First-principles data

Compound & Symmetry & System & Theory & Remark & Result & expt. \\
\hline
Al2 Co1 Cu1 Ru1 & P4mm, #99 & superlattice, 1/1 stacking & HSE06 & doubtful: it includes the strain energy of another functional's geometry & E_f -0.3 eV atom⁻¹ & - \\
Al2 Co2 Ge1 Si1 & P4mm, #99 & superlattice, 1/1 stacking & r²SCAN & - & spin polarization P close to the Fermi level 28.80 % & - \\
α-MnSe & - & - & PBEsol+DMFT & not the ground state & maximum PM-phase persistent d-shell moment 4.810 μ_B; largest instantaneous d-electron local moment 4.829 μ_B & - \\
2H-SnS2 & P-3m1 & - & r2SCAN+D3(BJ) & - & volume 23 A^3/atom & - \\
half-Heusler YbPdSb & - & - & r²SCAN & - & mass per unit volume 9.382 g cm⁻³; mean NN distance 2.846 Å; lattice constant a 6.574 Å; average bond length from Pd to its 8 closest atoms 2.846 Å & a = 6.456 Å (X-ray diffraction) \\
LuScNAs & P21/m & 2 + 2 superlattice & PET-OMat-S (machine-learned potential) & - & modulus of rigidity (Hill average) 62.87 GPa; E_Hill 160.1 GPa; Poisson's ratio (Voigt–Reuss–Hill average) 0.273; isotropic aggregate VP 5.121 km s⁻¹; transverse wave speed cT in a polycrystalline solid 2.862 km s⁻¹; Debye temperature (elastic) 371.1 K & - \\
Hf2Zr2C & P4mm & 2 + 2 superlattice & BEEF-vdW & - & E_f -0.3 eV atom⁻¹ & - \\
Al6 As1 N3 P2 & Pm, #6 & - & HSE06 & - & calculated band-gap energy 0.4 eV & - \\
Ge1 Si3 Sr4 & Pmm2, #25 & - & r²SCAN & - & mass per unit volume 3.768 g cm⁻³; mean NN distance 2.896 Å; lattice constant a 4.085 Å; cell parameter along the b axis 4.827 Å; lattice constant c 11.34 Å; average bond length from Sr to its 7 closest atoms 3.301 Å & - \\
Ge1 P2 Sb2 Si1 Zn2 & P1, #1 & superlattice, 2/2 stacking & HSE06 & - & volume 23 A^3/atom & - \\
Ti2AgAu & P2/m & 2 + 2 superlattice & HSE06 & - & calculated band-gap energy 0.0 eV & - \\
CsRbCd2SbBi & Pmm2 & 1 + 1 superlattice & LAK & doubtful: the k-mesh, or the interpolation on it, may be too coarse & mean density of states in a window of roughly ±0.4 eV centred on EF 0.107 states/eV per atom & - \\
As1 Sb1 Se2 U2 & P4̄m2, #115 & superlattice, 1/1 stacking & r²SCAN & - & mean density of states in a window of roughly ±0.4 eV centred on EF 0.822 states/eV per atom; spin polarization P close to the Fermi level 80.52 %; highest spin magnetic moment among all atomic sites 2.521 μ_B & - \\
Ge1 Ni6 Si1 & Fm3̄m, #225 & superlattice, 1/1 stacking & r²SCAN & - & volume 11 A^3/atom & - \\
SnSi2Ge2C & Pc & 2 + 2 superlattice & r²SCAN & doubtful: differences from other cells or methods may come from unequal k-meshes, smearings or other settings & mean density of states in a window of roughly ±0.4 eV centred on EF 0.116 states/eV per atom & - \\
Al2 Ga1 In1 Sb4 & P222, #16 & - & r2SCAN+D3(BJ) & - & calculated band-gap energy 0.0 eV & - \\
K1 Na1 Nb2 O6 & P4mm, #99 & superlattice, 1/1 stacking & DD-RSH-CAM & - & median ħω of optical transitions 8.591 eV & - \\
Cd1 Pd2 W1 & R3̄m, #166 & - & PBEsol & - & E_f -0.1 eV atom⁻¹ & - \\
Au2 In1 Sn1 & P3̄m1, #164 & superlattice, 2/2 stacking & HSE06 & - & mean density of states in a window of roughly ±0.4 eV centred on EF 0.298 states/eV per atom & - \\
Ag1 Au1 Fr1 K1 Te2 & P3m1, #156 & superlattice, 1/1 stacking & HSEsol & doubtful: the gap is so narrow that the bands may be inverted & hole effective mass (harmonic mean over directions) 0.048 m_0 & - \\
Sn3 Te1 & P4/mmm, #123 & - & SevenNet-0 (machine-learned potential) & - & volume 31 A^3/atom & - \\
Nb1 S2 Se2 W1 & P3m1, #156 & superlattice, 4/4 stacking & LDA & - & mean density of states in a window of roughly ±0.4 eV centred on EF 0.424 states/eV per atom & - \\
Co2 Ta1 & Fd3̄m, #227 & - & PET-OMat-S (machine-learned potential) & - & E_f -0.2 eV atom⁻¹ & - \\
Al3 Cu1 Pt2 & Cmmm, #65 & - & PBEsol & - & mean density of states in a window of roughly ±0.4 eV centred on EF 0.234 states/eV per atom & - \\
Ag2 As1 P1 Sn1 & P2/m, #10 & superlattice, 1/1 stacking & r²SCAN & - & average bond length from P to its 7 closest atoms 2.734 Å; average bond length from As to its 7 closest atoms 2.767 Å & - \\
Al3 Zr2 & Fdd2, #43 & - & AM05 & - & mean density of states in a window of roughly ±0.4 eV centred on EF 0.597 states/eV per atom & - \\
Br6 Cd1 Cs2 Mn1 & P6̄m2, #187 & superlattice, 2/2 stacking & SOGGA & not the ground state; doubtful & hole effective mass (harmonic mean over directions) 1.523 m_0 & - \\
Fe4Co2SiGe & P-4m2 & 1 + 1 superlattice & r²SCAN & - & calculated band-gap energy 0.0 eV & - \\
Ir2 Ti1 & C2/m, #12 & - & HSE06 & - & volume 14 A^3/atom & - \\
Nb2 Pt1 V2 & P2/m, #10 & superlattice, 1/1 stacking & PET-MAD-S 1.6 (machine-learned potential) & - & volume 16 A^3/atom & - \\
Ir1 Mo1 Rh1 Ta1 & Pmmm, #47 & - & HSE06 & - & calculated band-gap energy 0.0 eV & - \\
Cr1 Fe1 Ir1 Pt1 & Pmm2, #25 & superlattice, 1/1 stacking & r²SCAN & not the ground state & average bond length from Pt to its 12 closest atoms 2.735 Å & - \\